Ba2LaRuO6 [R-3], +2% uniaxial strain along [11-20] / r²SCAN (remark: not the ground state) / largest single-site spin moment (m_max) 1.818 μ_B / energy difference ΔE with respect to the unstrained lattice 2.048 meV/atom / uniaxial stress (+ tensile, − compressive) 2.385 GPa [observed: unstrained Ba2LaRuO6 (P-1): ordered moment 1.96 μB (powder, for Ru, neutron diffraction)]
rhombohedral RbCrS2 [#160], -2% biaxial strain in the (10-10) plane / PBEsol0 / largest single-site spin moment (m_max) 2.995 μ_B / energy difference ΔE with respect to the unstrained lattice 7.219 meV/atom / average in-plane normal stress (+ tensile, − compressive) -2.845 GPa
tetragonal K2MnCl4Br2 [#139], -1.2% biaxial strain in the (001) plane / r²SCAN+SOC / largest single-site spin moment (m_max) 3.126 μ_B / magnitude of the largest atomic orbital magnetic moment 0.003 μ_B
trigonal SrMn2Cl6 [#162] / LDA+U / largest single-site spin moment (m_max) 4.582 μ_B
tetragonal CaMo2O4 [#141], +3.6% uniaxial strain along [100], other dimensions held / r²SCAN / largest single-site spin moment (m_max) 1.712 μ_B / energy difference ΔE with respect to the unstrained lattice 15.33 meV/atom / uniaxial stress (+ tensile, − compressive) 10.94 GPa
Cs2BaMnBr6 [P-3m1] / PBEsol / largest single-site spin moment (m_max) 4.480 μ_B
monoclinic Ba2V3O9 [#4], -0.5% biaxial strain in the (001) plane / r²SCAN / largest single-site spin moment (m_max) 0.768 μ_B / energy difference ΔE with respect to the unstrained lattice 0.281 meV/atom / average in-plane normal stress (+ tensile, − compressive) -0.622 GPa
orthorhombic RuNO2F6 [#65], at 4.5 GPa / r²SCAN+D3(BJ) / largest single-site spin moment (m_max) 1.805 μ_B
VTiS3Se [P3m1] / HSE06+D3(BJ) / largest single-site spin moment (m_max) 1.348 μ_B
tetragonal SrRuFeB2 [#119] / HSE06 / largest single-site spin moment (m_max) 2.164 μ_B
Li3UO4 [I4/mmm] / PBEsol+SOC / largest single-site spin moment (m_max) 0.889 μ_B / magnitude of the largest atomic orbital magnetic moment 1.174 μ_B
MnGaP2O8 [C2], on the lattice of AlGaP2O8 / r²SCAN / largest single-site spin moment (m_max) 3.373 μ_B
monoclinic iron(II) pyrophosphate [#12] / PBEsol+U / largest single-site spin moment (m_max) 3.842 μ_B
elpasolite Cs2KCuF6, -0.8% biaxial strain in the (111) plane / PBEsol+D3(BJ) / largest single-site spin moment (m_max) 1.126 μ_B
monoclinic V4S3O3 [#5] / PBEsol (remark: doubtful) / largest single-site spin moment (m_max) 1.623 μ_B
cubic Co3PtN [#221] / M06-SX / largest single-site spin moment (m_max) 2.037 μ_B
orthorhombic Mn2SnS4 [#65] / AM05 / largest single-site spin moment (m_max) 4.180 μ_B
Hf2VSSe5 [P3m1], on the lattice of Hf2SnSSe5 / HSE06 / largest single-site spin moment (m_max) 1.358 μ_B
rhombohedral KFePb2O6 [#146] / r²SCAN (remark: not the ground state) / largest single-site spin moment (m_max) 2.404 μ_B
rhombohedral NiSnF6 [#148], -1% uniaxial strain along [0001] / LAK / largest single-site spin moment (m_max) 1.805 μ_B
rhombohedral CdNiC2O6 [#148], -1% biaxial strain in the (0001) plane / TASK / largest single-site spin moment (m_max) 1.731 μ_B
orthorhombic copper germanate, -1.5% uniaxial strain along [010], other dimensions held / r²SCAN (remark: not the ground state) / largest single-site spin moment (m_max) 0.687 μ_B
hexagonal thallium cobalt trichloride [#194], -0.8% biaxial strain in the (10-10) plane / LDA+U / largest single-site spin moment (m_max) 2.541 μ_B
Ba2GdSbO6 [Fm-3m] / PBEsol / largest single-site spin moment (m_max) 6.747 μ_B